Computed values

Crystal & Space group & System & experiment & Theory & Remark & Result \\
\hline
Au$_6$In$_5$ & #12 & - & - & r²SCAN & - & minimum first-shell coordination distance d$_{min}$ of Au 2.751 Å; maximum distance from Au to its first-shell neighbors 3.643 Å \\
AgCdKS$_2$ & #13 & - & - & HSE06 & - & formation energy from the elements -0.75 eV atom⁻¹ \\
GeHfNb$_2$Si$_2$Ti$_3$ & #38 & - & - & mTASK & - & electronic density of states near the Fermi level (within about 0.2 eV) 0.300 states/eV per atom \\
FePt$_2$Zn & #123 & -1.2% (001) biaxial strain & - & LDA & doubtful & magnetocrystalline anisotropy energy (MAE, easy axis positive) 0.333 meV/atom; K$_u$ 4.048 MJ/m³ \\
Mg$_3$Nb$_2$O$_8$ & #12 & - & - & MACE-MPA-0+D3(BJ) (machine-learned potential) & - & compression modulus 109 GPa \\
HgMg$_2$Sn$_2$Te$_5$ & #8 & - & - & GGA-PBEsol & - & mean Mg-site bond distance (CN = 6) 2.999 Å \\
C$_3$H$_7$NO$_2$ & #2 & at 2 GPa & - & mTASK & doubtful & hole conductivity effective mass (directional harmonic mean) 6.101 mₑ \\
Pt$_7$Ta$_6$ & #166 & - & - & HSE06 & - & volume 16.5 Å^3/atom \\
Ba$_3$Sn$_5$ & #63 & - & a = 10.995, b = 8.987, c = 11.176 Å (on the paper's own axes) & r²SCAN & - & unit-cell parameter a 11.11 Å; cell length b 9.127 Å; c 11.22 Å; mass density 5.871 g/cm³; average nearest-neighbor distance 3.215 Å; minimum first-shell coordination distance d$_{min}$ of Ba 3.515 Å \\
NbCd3 & Pm-3m & - & - & MACE-MPA-0 (machine-learned potential) & - & v$_L$ (polycrystal) 4.356 km/s; S-wave velocity of the polycrystalline material 2.412 km/s; Debye temperature from elastic constants 297.0 K \\
AlHfNiPd & #186 & - & - & RPA@r²SCAN & - & formation energy from the elements -0.69 eV atom⁻¹ \\
AuCoTi$_4$ & #123 & - & - & LAK & doubtful: it includes the strain energy of another functional's geometry & formation energy from the elements -0.26 eV atom⁻¹ \\
Al$_3$GaO$_4$ & #5 & -2% (001) biaxial strain & - & HSE06 & - & computed min. direct gap 3.545 eV; median optical transition energy E$_{med}$ 8.772 eV; elastic strain energy 11.32 meV/atom; mean in-plane stress (negative in compression) -6.991 GPa \\
GaMn$_3$ & #194 & - & GaMn3 (D022, I4/mmm): saturation moment per atom 0.26 μB & WC & - & magnetic moment per atom 0.80 Bohr magnetons per atom \\
Ca$_2$MoO$_5$ & #5 & - & - & GGA-PBEsol & - & computed min. direct gap 3.019 eV \\
Co$_7$Ni$_2$Y$_3$ & #166 & - & - & SevenNet-0 (machine-learned potential) & without LO-TO splitting & highest optical phonon frequency at Γ 262 1/cm \\
AgBC4P4 & P-43m & - & - & HSE03 & - & conduction-band effective mass 1.95 mₑ \\
KScTe$_2$ & #166 & - & - & PET-OMat-S (machine-learned potential) & - & formation energy from the elements -1.26 eV atom⁻¹ \\
AgBiNi$_3$Sn$_2$ & #8 & - & - & optPBE-vdW & doubtful: it includes the strain energy of another functional's geometry & formation energy from the elements 0.00 eV atom⁻¹ \\
lead monotelluride & #194 & initialized in the wurtzite phase & PbTe (Fm-3m): volume 33.61 Å³/atom (298 K, diffraction) & r²SCAN & - & volume 43.1 Å^3/atom \\
In$_4$Ir & #229 & in the FeIn$_4$ lattice & - & HSEsol & - & electronic density of states near the Fermi level (within about 0.2 eV) 0.559 states/eV per atom \\
Ir$_2$Pb$_5$ & #15 & - & - & GGA-PBEsol & - & volume 24.0 Å^3/atom \\
In4AlP4Sb & Imm2 & - & - & r²SCAN & - & volume 26.2 Å^3/atom \\
Ca$_2$O$_3$Ta & #71 & at 12 GPa & - & r²SCAN & - & maximum distance from Ca to its first-shell neighbors 2.312 Å; volume change -6.136 % \\
alpha-PbO2-type magnesium dihydride & - & [010] axis strained uniaxially by +1.6% & - & r²SCAN+D4 & - & hole conductivity effective mass (directional harmonic mean) 1.246 mₑ; elastic strain energy 0.533 meV/atom; longitudinal stress in uniaxial tension (+) or compression (−) 1.247 GPa \\
Mg$_3$Se$_2$Te & #71 & - & - & LDA & - & threshold energy for strong absorption (10 per micrometer) 2.947 eV; R(589 nm) 28.10 %; refractive index at 589 nm 3.254; k at 589 nm 0.079; refractive index at 193 nm 2.000; k at 193 nm 2.661 \\
Al4N2PAs & R3m & +2.4% biaxial strain in the (11-20) plane & - & GGA-PBEsol & - & electronic density of states near the Fermi level (within about 0.2 eV) 0.153 states/eV per atom; elastic strain energy 11.36 meV/atom; mean in-plane stress (negative in compression) 4.810 GPa \\
ε-tellurium(IV) iodide & - & +2.25% [001] uniaxial strain, lateral dimensions fixed & - & r²SCAN+D3(BJ) & doubtful & hole conductivity effective mass (directional harmonic mean) 1.382 mₑ \\
MnPd$_6$Zr & #123 & in the TaMnPd$_6$ lattice & - & r²SCAN & - & electronic density of states near the Fermi level (within about 0.2 eV) 0.520 states/eV per atom; spin polarization near the Fermi level -7.09 %; Hill-averaged shear modulus G$_H$ 73.67 GPa; VRH-averaged elastic modulus E 196.6 GPa; C$_{11}$ 311.6 GPa; C$_{12}$ 108.5 GPa \\
Pd$_2$PtV$_3$ & #123 & [110] axis strained uniaxially by +1.6% & - & GGA-PBEsol & - & electronic density of states near the Fermi level (within about 0.2 eV) 0.866 states/eV per atom; elastic strain energy 2.045 meV/atom; longitudinal stress in uniaxial tension (+) or compression (−) 2.934 GPa \\
Fe$_5$GeNi$_6$ & #71 & - & - & r²SCAN & - & magnetic moment per atom 1.48 Bohr magnetons per atom \\
Ni$_2$P$_2$Sr & #139 & -1.2% (110) biaxial strain & - & r²SCAN & - & volume 16.6 Å^3/atom \\